First-principles data

When MnP-type ZrTe [Pnma] is calculated with MACE-MPA-0 (machine-learned potential), the average volume per atom is 25 Å³/atom. In the lab, it shows a volume of 24.20 Å³/atom (293 K, diffraction). When tetragonal FeRh₄AuGa₂ [P4/mmm] (under biaxial strain of -3% in the (001) plane) is calculated with PET-OMat-S (machine-learned potential) (remark: doubtful: it relaxed to a cell whose proportions differ from the given one's by over 8%), the average volume per atom is 14 Å³/atom. We ran WC on cubic perovskite barium bismuthate (pressure: 4 GPa) and found that its average volume per atom is 16 Å³/atom. Experimentally, BaBiO3 (C2/m) at ambient pressure has a volume of 16.42 Å³/atom (diffraction). We ran r²SCAN on orthorhombic Re₃Ru [Imm2] (-2.4% axial strain in the [001] direction) and found that its average volume per atom is 14 Å³/atom. We ran PET-OMat-S (machine-learned potential) on tetragonal CdSnTe₂ [P4/mmm] and found that its average volume per atom is 31 Å³/atom. When cubic titanium trialuminide (-3% axial strain in the [110] direction) is calculated with DFT-LDA, the average volume per atom is 15 Å³/atom. We ran r²SCAN on Ni2ZrSnO6 [R3] (no spin) and found that its average volume per atom is 11 Å³/atom. We ran GGA-PBEsol on orthorhombic aluminium arsenate [C222₁] (under biaxial strain of -2% in the (001) plane) and found that its average volume per atom is 15 Å³/atom. As measured, unstrained AlAsO4 (P3121) has a volume of 13.63 Å³/atom (293 K, diffraction). When monoclinic IrNiFe₂Ag₃ [Cm] is calculated with HSE, the average volume per atom is 15 Å³/atom. We ran SG4 on BaHgPb [P63/mmc] and found that its average volume per atom is 33 Å³/atom. We ran r²SCAN on orthorhombic CrMn₃Ni₂ [Amm2] and found that its average volume per atom is 11 Å³/atom. We ran DFT-LDA on rhombohedral ordered AlTe₀.₅Se₀.₂₅S₀.₂₅ [R3m] and found that its average volume per atom is 26 Å³/atom. We ran r²SCAN on Tl4SnSe8 [R3m] (-2.25% uniaxial strain along [0001]) and found that its average volume per atom is 29 Å³/atom. We ran MACE-MPA-0 (machine-learned potential) on monoclinic ordered Cd₀.₆Hg₀.₄Se₀.₄Te₀.₆ [Cm] and found that its average volume per atom is 34 Å³/atom. When monoclinic Ti₅Mg₂ [C2/m] (+2.25% axial strain in the [010] direction) is calculated with MACE-MPA-0 (machine-learned potential), the average volume per atom is 18 Å³/atom. When CS2 [Pnma] (at 1.5 GPa) is calculated with r²SCAN+D3(BJ), the average volume per atom is 22 Å³/atom. When tetragonal Nb₅Mo₃ [P4/mmm] (pressure: 20 GPa) is calculated with r²SCAN, the average volume per atom is 16 Å³/atom. When Ru4IrRh3Co6 [Pm] is calculated with SevenNet-l3i5 (machine-learned potential), the average volume per atom is 13 Å³/atom. When tetragonal Nb₅MnRh₄ [P4/mmm] is calculated with r²SCAN, the average volume per atom is 15 Å³/atom. When orthorhombic ordered SnS₀.₂Te₀.₈ [Imm2] (under biaxial strain of +1.5% in the (100) plane) is calculated with GGA-PBEsol, the average volume per atom is 31 Å³/atom. When Cd3Sn2Se3TeS [Cm] is calculated with PET-OMat-S (machine-learned potential), the average volume per atom is 32 Å³/atom. When hexagonal Ti₂CSb [P6₃/mmc] is calculated with r²SCAN, the average volume per atom is 15 Å³/atom. When Hf2Ti7C6 [P1] is calculated with PET-OMAD-S (machine-learned potential), the average volume per atom is 12 Å³/atom. When C2BiO3 [C2/m] is calculated with r²SCAN+rVV10, the average volume per atom is 14 Å³/atom.